Ni₃MnC (Pm-3m) by PBE -> V/N 10.9 A^3/atom
CdLiCsTe₂ (I-4m2) by r²SCAN -> ε∞ (r2SCAN) 5.37
Cs2CuO3 (P-1) by r2SCAN+rVV10 -> site magnetic moment (max.) 0.30 μB, magnetization 0.00 T
Ta₃Na₂Se₉ (Imm2) by r²SCAN -> V/N 26.2 A^3/atom
PdRb₂I₅ (C2/m) by r2SCAN+rVV10 -> V/N 41.2 A^3/atom
BiIBr₃ (F222) by r²SCAN -> heat of formation -0.63 eV per atom
Ag2IrO2(AsO4) (C2/m) by r²SCAN -> mass density 7.21 g/cc, formation energy with respect to competing phases 90 meV/atom, crystal binding energy relative to isolated atoms 4.03 eV per atom
HgPo (Fm-3m) by r2SCAN+rVV10 -> V/N 29.8 A^3/atom; vs lab value: volume 30.52 Å³/atom (diffraction)